DFT results

In2GaAlN4 (Cm); r²SCAN; CBM effective mass 0.14 m_e
CoInNi (P3m1); MACE-MPA-0 (machine-learned potential); mean atomic volume 15 Å³ per atom
CdCuO2 (Pmc21); GGA-PBEsol; largest local spin magnetic moment μ_spin 0.554 Bohr magnetons
Sc12MnCoTe4 (P-62m); GGA-PBEsol; lattice constant a 7.624 Å; lattice constant c 7.489 Å; volumetric mass density 5.127 g/cm³; average nearest-neighbor distance ⟨d_NN⟩ 2.796 Å; d_min(Co–first shell) 2.584 Å; longest Co bond length in the first coordination shell 2.584 Å
Li2MgMn3O8 (R-3m); r²SCAN; largest local spin magnetic moment μ_spin 2.537 Bohr magnetons; vs lab value: Li2MgMn3O8 (cation-ordered cubic spinel, P4332): ordered moment 3 μB (powder, for Mn, 1.8 K, SQUID magnetisation isotherm up to 7 T)
hcp Ti, ε_biax = -2.4% in the (10-10) plane; GFN1-xTB (tight binding); mean atomic volume 18 Å³ per atom; vs lab value: unstrained Ti (P63/mmc): volume 17.64 Å³/atom (diffraction)
Se5S (P1), -1% uniaxial strain along [001]; HSE06@PBE; calculated band-gap energy 1.7 eV
delta-NbNi3; LDA; mean density of states in a window of roughly ±0.2 eV centred on E_F 0.652 states/eV per atom